Calculated properties

ordered ZrGe0.5Si1.5 (Pmma) | DFT-r2SCAN | density ρ 5.48 g cm⁻³ | signed distance to the hull of all other phases (positive above) 13 meV atom⁻¹ | cohesive energy 5.51 eV atom⁻¹ | total DOS at the Fermi energy 0.21 per eV per atom
Ba2TaP3 (Cmcm) | DFT-r2SCAN | shear modulus of elasticity 24 GPa | Young's modulus (Y) 63 GPa
HfZr4Ge3 (I4/mcm), (001) surface | DFT-r2SCAN | work function Φ 3.6 eV
Sn(SeO4)F2 (P4/n), (001) surface | band alignment in G0W0 (on r2SCAN's bands) | quasiparticle ionisation energy (IE) from G_0W_0 12.40 eV | electron affinity χ of the lowest-energy surface from G_0W_0 5.33 eV
KNaH4N6O18 (P1) | r2SCAN+rVV10 | density ρ 2.03 g cm⁻³ | signed distance to the hull of all other phases (positive above) 20 meV atom⁻¹ | cohesive energy 3.73 eV atom⁻¹
In16Ir3Ni15Cs2Sb4 (R3m) | r2SCAN+rVV10 (remark: the magnetic order is undecided) | net magnetization 0.0 μB per atom
Sc4B2N3 (P-3m1) | DFT-r2SCAN | mean atomic volume 11 Å³ per atom
Bi2O5 (C2/c), (31-1) facet | r2SCAN+rVV10 | work function Φ 6.3 eV
Zr3Ni3Sb4 (I-43d) | DFT-r2SCAN | density ρ 8.28 g cm⁻³ | signed distance to the hull of all other phases (positive above) 16 meV atom⁻¹ | cohesive energy 4.84 eV atom⁻¹
Ho2ScHfRe4Os4 (P3m1) | DFT-r2SCAN | shear modulus of elasticity 63 GPa | Young's modulus (Y) 174 GPa
MgNa2Cl4 (Imma) | DFT-HSE06 | calculated smallest valence-to-conduction band separation at the same k-point 6.28 eV
Hf15MgC8N8 (P1) | DFT (LDA) | net magnetization 0.0 μB per atom
In11P8Te4 (P-42m) | r2SCAN+rVV10 | mean atomic volume 29 Å³ per atom
KZr14S12 (Cmmm) | DFT-r2SCAN | shear modulus of elasticity 30 GPa | Young's modulus (Y) 79 GPa
Sc8Cs6O15 (C2/m) | DFT (LDA) | E_f -3.1 eV atom⁻¹
RuSrO3 (Cmcm) | DFT-r2SCAN | incompressibility 163 GPa [experiment: RuSrO3 (Pnma): bulk modulus 171.7 GPa (polycrystal, 97% dense, ultrasonic pulse-echo)]